Calculated properties

La2TeI4 (space group P21/m)
functional: r2SCAN+D4
volume: 41 Å³/atom

BiMgF7 (space group C2/c)
functional: r2SCAN meta-GGA
formation energy: -2.6 eV/atom

Sc3GeC (space group Pm-3m)
functional: r2SCAN meta-GGA
formation energy: -0.9 eV/atom

ScMg2Ni6B2P (space group R-3m)
functional: r2SCAN meta-GGA
formation energy: -0.5 eV/atom

AgCuS (silver copper sulfide) (space group Cmcm)
functional: HSE06 hybrid DFT
calculated least direct gap: 1.02 eV
measured: AgCuS (room-temperature orthorhombic (beta), Cmc21): band gap 0.9 eV (optical diffuse reflectance)

Cu2AlS2Cl (space group I-4m2)
functional: r2SCAN+rVV10
shear modulus: 26 GPa
Young's modulus: 70 GPa

intermetallic LaNiGa2 (space group Cmcm)
functional: r2SCAN+rVV10
density: 7.17 g/cm³
energy above competing phases: 9 meV/atom
cohesive energy: 4.47 eV/atom
states at Fermi level: 0.76 per eV per atom

YAgSe2 (yttrium silver selenide) (space group P212121)
functional: HSE06 hybrid DFT
calculated least direct gap: 1.99 eV